Calculated properties

| compound | space group | case | theory | result | expt. |
|---|---|---|---|---|---|
| sarcopside-type Ni3P2O8 | P21/c | - | PBE+U | a-axis length 5.899 Å; b-axis lattice constant 4.750 Å; unit-cell parameter c 10.22 Å; ∠(a, c) of the conventional cell 90.80 degrees | a = 5.831, b = 4.698, c = 10.11 Å (powder X-ray Rietveld refinement, on the paper's own axes) |
| orthorhombic Cu2GeSe3 | Imm2 | +0.5% biaxial strain in the (001) plane | r2SCAN | a-axis length 4.006 Å; b-axis lattice constant 11.79 Å; unit-cell parameter c 5.505 Å; calculated density 5.579 g/cm^3; nearest-neighbor distance averaged over all atoms 2.389 Å; shortest Se–neighbor distance in the first coordination shell 2.378 Å | Cu2GeSe3 (Imm2): a = 5.589, c = 5.485 Å (298 K, on the paper's own axes); unstrained Cu2GeSe3 (Imm2): density = 5.57 g/cm³ |